When CdGeAs2 (I-42d) (on the lattice of CdGeP2) is calculated with r2SCAN meta-GGA, the average nearest-neighbor distance is 2.403 Å and the mean As-site bond distance (CN = 4) is 2.449 Å.
We ran GGA-PBEsol on magnesium manganese(III) oxide (MgMn2O4) (#227) (on the lattice of MgNi2O4) and found that its average DOS within approximately ±0.4 eV of the Fermi level is 0.574 states/eV per atom, its spin polarization P close to the Fermi level is -80.70 % and its largest single-site spin moment (m_max) is 1.922 μB.
We ran HSE06+D3(BJ) on PtS2Cl6 (#2) (at 4 GPa) and found that its calculated smallest valence-to-conduction band gap at the same k-point is 3.015 eV.
We ran SOGGA on BaSrCaFeO6 (#131) and found that its magnetic moment per atom is 0.4 μB per atom.
We ran GGA-PBEsol on Zn3SnHg2S6 (#1) (-3.6% uniaxial strain along [100]) and found that its strain-induced change in total energy is 4.289 meV per atom and its longitudinal stress in uniaxial tension (+) or compression (−) is -1.586 GPa.
In experiments on Ni3Sb (Pmmn), the volume is 13.02 Å³/atom (diffraction). When Ni3Sb (#194) is calculated with r2SCAN meta-GGA, the volume per atom is 13 Å3/atom.
When BiN2F5 (#71) (+3% biaxial strain in the (100) plane, other dimensions held) is calculated with HSE06+D3, the calculated smallest valence-to-conduction band gap at the same k-point is 4.687 eV, the strain-induced change in total energy is -0.574 meV per atom and the mean in-plane normal stress in the tension-positive convention is 0.355 GPa.
When AgAu5Sn4Sb4 (#2) is calculated with r2SCAN meta-GGA, the lattice constant a is 6.829 Å, the b-axis lattice constant is 6.838 Å, the c is 8.512 Å, the calculated density is 9.941 g/cm^3, the average nearest-neighbor distance is 2.760 Å and the smallest first-neighbour distance of antimony is 2.714 Å.
We ran DFT-LDA on BaPbRuGe2 (I4mm) and found that its volume per atom is 23 Å3/atom.
When In2LaPt (#63) is calculated with PET-MAD-S 1.6 (machine-learned potential) (remark: without LO-TO splitting), the highest optical phonon frequency at Γ is 150 cm^-1.
We ran MS-PBEl on C7H5AtO2 (#4) and found that its direction-averaged hole mass mh (harmonic mean) is 1.856 mₑ.
When LiCaLuF6 (#143) is calculated with PET-MAD-S 1.6 (machine-learned potential), the C44 is 62.67 GPa, the Poisson's ratio (Hill) is 0.274, the longitudinal sound velocity vl (polycrystalline) is 5.158 km s⁻¹, the transverse wave speed cT in a polycrystalline solid is 2.880 km s⁻¹ and the Debye temperature ΘD from the average sound velocity is 428.1 K.
We ran SevenNet-0 (machine-learned potential) on ReFe2Al (#216) and found that its polycrystalline shear modulus in the Voigt-Reuss-Hill approximation is 24.85 GPa, its Young's modulus (Voigt–Reuss–Hill average) is 71.59 GPa, its C11 is 202.9 GPa, its C12 is 198.2 GPa, its C44 is 71.78 GPa and its Poisson's ratio (Hill) is 0.440.
When MgCdSi2As4 (Ama2) is calculated with PET-MAD-S 1.6 (machine-learned potential), the polycrystalline shear modulus in the Voigt-Reuss-Hill approximation is 26.81 GPa, the Young's modulus (Voigt–Reuss–Hill average) is 69.62 GPa, the maximum phonon frequency at Γ (simulation cell) is 442.9 cm^-1, the E − E(I-4 ordering) is 92.89 meV per atom, the Poisson's ratio (Hill) is 0.299 and the longitudinal sound velocity vl (polycrystalline) is 4.704 km s⁻¹.
We ran PET-MAD-S 1.6 (machine-learned potential) on Zr3Ru (#223) (remark: without LO-TO splitting) and found that its highest optical phonon frequency at Γ is 226 cm^-1.
When TiMnIrCu (#131) is calculated with PBEsol+SOC, the magnetic moment per atom is 0.7 μB per atom.
When Mg2AgGaSeS3 (#8) is calculated with GGA-PBEsol, the formation enthalpy is -0.9 eV per atom.
We ran GGA-PBEsol on FeCo6Ga3 (#11) (-3% uniaxial strain along [100]) and found that its calculated E_gap is 0.0 eV.
We ran GGA-PBEsol on Al8Ge (#139) and found that its formation enthalpy is 0.0 eV per atom.
We ran GGA-PBEsol on Rb2Ag2HfSe4 (C222) (on the lattice of Rb2Ag2HfS4) and found that its polycrystalline shear modulus in the Voigt-Reuss-Hill approximation is 17.60 GPa, its Young's modulus (Voigt–Reuss–Hill average) is 46.09 GPa, its Poisson's ratio (Hill) is 0.309, its longitudinal sound velocity vl (polycrystalline) is 3.216 km s⁻¹ and its transverse wave speed cT in a polycrystalline solid is 1.690 km s⁻¹.
We ran GGA-PBEsol on RuCoAl2 (#123) and found that its formation enthalpy is -0.6 eV per atom.
We ran r2SCAN meta-GGA on LaNbVSi2C (#123) (at 15 GPa) and found that its calculated E_gap is 0.0 eV.
When S (octahedral (orthorhombic), Fddd) is measured, the density is 2.07 g/cm³ (273 K). When sulphur (S) (#63) is calculated with HSE06+D3, the calculated density is 2.065 g/cm^3, the average nearest-neighbor distance is 1.861 Å, the lattice constant a is 9.840 Å, the b-axis lattice constant is 5.450 Å, the c is 3.845 Å and the average distance from the S site to its first coordination shell is 1.861 Å.
We ran GGA-PBEsol on MgTlO6Br (#149) and found that its average DOS within approximately ±0.4 eV of the Fermi level is 0.469 states/eV per atom.